Calculated properties

We ran r2SCAN+U on Ni2SiO4 in Fd-3m and found that its volume is 9.3 Å³/atom. Experimentally, Ni2SiO4 (Fd-3m) has a volume of 9.30 Å³/atom (293 K, diffraction). When FeSb2O4 in P42/mbc is calculated with PBEsol, the volume is 14.8 Å³/atom. As measured, it has a volume of 15.58 Å³/atom (diffraction). When rock-salt RbBr in Fm-3m, #225 is calculated with r2SCAN+rVV10, the energy of formation is -1.98 eV/atom. In the lab, it shows a formation enthalpy of -94 kcal/mol (rock salt). When ZrCl4 in P2/c, #13 is calculated with HSE06, the lattice constant a is 7.015 Å, the lattice constant b is 8.347 Å, the lattice constant c is 6.307 Å and the cell angle β is 106.14 degrees. Experimentally, it has a = 6.361, b = 7.407, c = 6.256 Å (X-ray diffraction, on the paper's own axes). We ran rVV10 on Zr3Al in Pm-3m and found that its net moment is 0.00 μB/atom. When Bi3(TeO6)(BO3) in P63, #173 is calculated with B3LYP, the energy of formation is -1.45 eV/atom. When BiO(IO3) in Pca21, #29 is calculated with r2SCAN+D4, the volume is 14.8 Å³/atom. As measured, it has a volume of 14.96 Å³/atom (296 K, diffraction). We ran vdW-DF-cx on V2C in Pbcn and found that its volume is 10.7 Å³/atom. When V2C (Pbcn) is measured, the volume is 10.99 Å³/atom (diffraction). When (NH4)6Sb4(SO4)3F12 in P3, #143 is calculated with r2SCAN, the lattice constant a is 17.014 Å and the lattice constant c is 7.508 Å. In experiments on it, a = 17.104, c = 7.543 Å (trigonal, single crystal, 298 K, X-ray diffraction). When YFe3 in R-3m, #166 is calculated with r2SCAN+D3, the spin moment of Y is 0.52 μB and the spin moment of Fe is 2.67 μB. As measured, it has an ordered moment of 1.77 μB (polycrystal, for Fe, 2 K, mean over Fe sites). When LiFePO4 in Pnma, #62 (geometry optimized at the r²SCAN+U level) is calculated with PBE0, the calculated band gap is 4.94 eV. When CeRhAs in Pnma is calculated with AM05, Reuss's bound, as under hydrostatic pressure, the bulk modulus is 78 GPa. Experiment gives CeRhAs (Pnma) a bulk modulus of 70 GPa (250 K, synchrotron powder XRD in a diamond anvil cell to 2.5 GPa). We ran revPBE+D3 on EuIr2Si2 in I4/mmm, #139 and found that its lattice constant a is 4.057 Å and its lattice constant c is 9.970 Å. When EuIr2Si2 (I4/mmm) is measured, a = 4.066, c = 10.022 Å (10 K, synchrotron powder diffraction). When TlTaS3 in Pnma, #62 is calculated with AM05, the volume is 23.2 Å³/atom. In the lab, it shows a volume of 22.97 Å³/atom (diffraction). We ran PBE+D3 on Bi2MoO6 in P21/c, #14 (remark: D3 may have made this false) and found that its energy of formation is -1.67 eV/atom. When dioptase (CuSiO3·H2O) is calculated with BEEF-vdW, the isotropic shear modulus is 37.2 GPa, the isotropic Young's modulus is 97.3 GPa, the isotropic Poisson's ratio is 0.308, the elastic constant C11 is 135 GPa, the elastic constant C12 is 62.9 GPa and the elastic constant C13 is 55.1 GPa. We ran PBE0 on rock-salt BaSe in Fm-3m and found that its volume is 36.5 Å³/atom. In experiments on it, the volume is 35.94 Å³/atom (diffraction). When B3 AlP is calculated with r2SCAN-L (remark: without LO-TO splitting), the top optical phonon is 437 cm-1. Experiment gives it a zone-centre TO phonon of 439 cm⁻¹ (sphalerite, 298 K). We ran revPBE on zinc-blende GaP in F-43m and found that its elastic constant C33 is 120 GPa, its elastic constant C44 is 62.9 GPa and its elastic constant C66 is 62.9 GPa. Experimentally, it has a C44 of 70.5 GPa (single crystal, 298 K). When face-centered cubic Sr is calculated with RPBE, the volume is 58.3 Å³/atom. Measurements on it find a volume of 56.32 Å³/atom (diffraction). We ran r2SCAN+rVV10 on pyrite-type SiAs2 in Pa-3 and found that its energy of formation is 0.00 eV/atom. When SiAs2 (Pbam) is measured, the formation enthalpy is -11.1 kJ/mol (298 K, direct synthesis drop calorimetry). We ran revTPSS on CdCl2-type NiCl2 (remark: it relaxed far from the starting structure) and found that its spin moment of Ni is 1.53 μB. As measured, it has an ordered moment of 2.11 μB (CdCl2 type, for Ni). We ran vdW-DF-cx on geversite (PtSb2) and found that its longitudinal speed of sound is 4.30 km/s, its transverse speed of sound is 2.38 km/s and its Debye temperature is 277 K. In experiments on it, the Debye temperature is 325 K (single crystal, 300 K, calorimetric, approximate, n-type, n = 2.26e18 cm-3 at 77 K, heat capacity). When Ta3N5 in Cmcm, #63 is calculated with AM05, the calculated least direct gap is 1.41 eV. We ran PBEsol-1/2 on B2 CsBr (geometry optimized at the r²SCAN+rVV10 level) and found that its calculated band gap is 6.59 eV. In experiments on it, the band gap is 7.3 eV. When MnPS3 in C2/m, #12 is calculated with r2SCAN, the volume is 21.5 Å³/atom. We ran PBE0 on La4Cu6MnS10 in P-1, #2 and found that its calculated band gap is 3.24 eV. We ran LDA on EuMg2Sb2 in P-3m1 and found that its lattice constant a is 4.615 Å and its lattice constant c is 7.398 Å. As measured, it has a = 4.653, c = 7.667 Å (trigonal CaAl2Si2-type, single crystal, 6.6 K, single-crystal neutron diffraction). When ferroelectric NaNO2 is calculated with AM05 (remark: without LO-TO splitting), the top optical phonon is 1347 cm-1. Experimentally, it has a highest zone-centre phonon of 1320 cm⁻¹ (ferroelectric, 298 K, nu1 internal mode, A1; only TO frequencies listed). We ran RPBE on zircon-type LuPO4 in I41/amd and found that its bulk modulus is 123 GPa. Experiment gives LuPO4 (I41/amd) a bulk modulus of 184 GPa (powder, high-pressure X-ray diffraction). We ran HSE06+D3 on Nd2Te3 in Pnma, #62 (remark: 4f levels left out) and found that its calculated band gap is 0.19 eV. In experiments on Nd2Te3 (Th3P4 type, I-43d), the band gap is 0.6 eV. We ran optB86b-vdW on orthorhombic BaBr2 and found that its volume is 33.4 Å³/atom. As measured, BaBr2 (Pnma) has a volume of 33.90 Å³/atom (diffraction).